DFT results

formula & symmetry & method & average volume per atom [A^3/atom] & experiment \\
\hline
C15 ZrZn2 & Fd-3m, cubic & DFT-LDA & 15.6 & volume 16.86 Å³/atom (diffraction) \\